Simulation summary

With DFT-PBEsol, we obtain for HfWO5 [I4mm] a volume per atom of 19 A^3/atom.
Calculations on Ta2WN3 [P3] with DFT-PBEsol yield a volume per atom of 11 A^3/atom.
When unstrained V2GeO4F2 (Pnma) is measured, the volume is 11.33 Å³/atom (diffraction). With PET-OMat-S (machine-learned potential), we obtain for V2GeO4F2 [Pnma] (-1% biaxial strain in the (100) plane) a volume per atom of 12 A^3/atom.
Experiment gives CaFCl (P4/nmm) a volume of 17.23 Å³/atom (diffraction). Calculations on rorisite (CaFCl) [P4/nmm] with PET-OMat-S (machine-learned potential) yield a volume per atom of 18 A^3/atom.